{"compound": "hexagonal zinc telluride", "space_group": "#186", "method": "Stillinger-Weber (force field)", "average volume per atom [Å³ per atom]": 28.4, "measured": "volume = 27.59 Å³/atom (diffraction)"}
{"compound": "rocksalt scandium mononitride", "method": "AM05", "average volume per atom [Å³ per atom]": 11.2, "measured": "volume = 11.39 Å³/atom (diffraction)"}